Calculated properties

- YTaN2O (space group Pmc21): r2SCAN meta-GGA theoretical lowest direct bandgap 3.005 eV; vs measured: YTaN2O (alloy, Pnma): band gap = 2.1 eV (diffuse reflectance)
- Pb2MgSbBi (space group Cmc2_1, no. 36): GGA-PBEsol lowest optical-branch frequency at the BZ center (negative for an imaginary mode) 22.39 1/cm
- Sr2LaInTe4 (space group P2/m, no. 10): r2SCAN meta-GGA ΔEf -1.61 eV per atom
- CdTiVO4 (space group Cm, no. 8): GGA-PBEsol (remark: doubtful) atomic volume 10.7 Å³/atom
- L10 NiFe (space group P4/mmm, no. 123), +2.25% shear strain between [001] and [110]: r2SCAN+SOC total magnetic moment per atom 1.72 μB/atom; vs measured: unstrained Fe0.5Ni0.5 (alloy, Fm-3m): saturation moment per atom = 1.69 μB (experimental value quoted from Swartzendruber et al.)
- HfZr3Mo2Si4 (space group Amm2), +2% biaxial strain in the (001) plane, other dimensions held: r2SCAN+SOC theoretical Eg 0.00 eV
- C20H18 (space group C2), +2.4% biaxial strain in the (001) plane: r2SCAN+D3(BJ) hole conductivity effective mass (directional harmonic mean) 3.087 m0, strain energy per atom 0.227 meV/atom, average in-plane normal stress (+ tensile, − compressive) 0.190 GPa
- Ni5Cu2Sn (space group I4/mmm): r2SCAN meta-GGA density of states N(E) averaged over approximately EF ± 0.2 eV 0.898 states/eV per atom
- LiCrTe2 (space group P-3m1): TASK total magnetic moment per atom 0.75 μB/atom
- Fe3AlB4 (space group Pmmm, no. 47): PBEsol+DMFT long-time d-shell moment in the paramagnet (maximum over sites) 0.737 μ_B, highest instantaneous on-site magnetic moment of the d electrons 1.789 μ_B, quasiparticle mass enhancement 2.061
- Pb2Sn2HgTe5 (space group P1, no. 1): HSE06 hybrid DFT density of states N(E) averaged over approximately EF ± 0.2 eV 0.161 states/eV per atom
- Hf4Se5S3 (space group Pm, no. 6), Pm order with 46% unlike pairs: optB86b-vdW (remark: doubtful: it includes the strain energy of another functional's geometry) E − E(Pm order, 54% unlike pairs) -0.936 meV/atom
- Cu2CrGeSe4 (space group I-42m, no. 121): GGA-PBEsol atomic volume 21.6 Å³/atom
- InGaS3 (space group P6_1, no. 169), -2% biaxial strain in the (0001) plane: r2SCAN meta-GGA atomic volume 23.2 Å³/atom
- Ru6Al5Pb (space group Cmmm, no. 65): PET-MAD-S 1.6 (machine-learned potential) G_Hill 100.4 GPa, Young's modulus (Voigt–Reuss–Hill average) 257.4 GPa, Poisson's ratio (Voigt–Reuss–Hill average) 0.282, aggregate compressional wave velocity VP 5.953 km s⁻¹, transverse sound velocity vt of the polycrystalline aggregate 3.281 km s⁻¹, elastic Debye temperature θD 450.9 K
- Rb3TaSe4 (space group I-43m, no. 217): HSE03 me* 0.87 m0
- Au5ScS4 (space group P-1): r2SCAN meta-GGA (remark: doubtful) hole conductivity effective mass (directional harmonic mean) 0.753 m0
- Ga3AlN2As2 (space group Pm, no. 6): HSE06 hybrid DFT (remark: doubtful: it includes the strain energy of another functional's geometry) ΔEf -0.38 eV per atom
- Ba2UMnS6 (space group Fm-3m), +0.5% uniaxial strain along [110]: SevenNet-0 (machine-learned potential) strain energy per atom 0.111 meV/atom, uniaxial stress (tension positive) 0.282 GPa
- C9H8INO2S (space group P-1, no. 2), at 6 GPa: PET-MAD-S 1.6+D3(BJ) (machine-learned potential) (remark: without LO-TO splitting) highest-frequency Γ mode without LO–TO splitting 3197 1/cm
- ThSeF2 (space group Pmmn, no. 59), on the lattice of ThSF2: r2SCAN meta-GGA (remark: doubtful) me* 2.03 m0
- BaYFe2O5 (space group P4/mmm): r2SCAN meta-GGA (remark: not the ground state) lattice parameter a 3.928 Å, c-axis length 7.434 Å, ρ_calc 6.051 g/cm^3, avg. NN distance rNN 2.125 Å; vs measured: a = 3.923, c = 7.565 Å (diffraction)
- Pt5Cu (space group P-62m, no. 189): optB88-vdW atomic volume 15.3 Å³/atom
- InSeBr (space group P63mc): vdW-DF3-opt2 (remark: without LO-TO splitting) highest-frequency Γ mode without LO–TO splitting 209 1/cm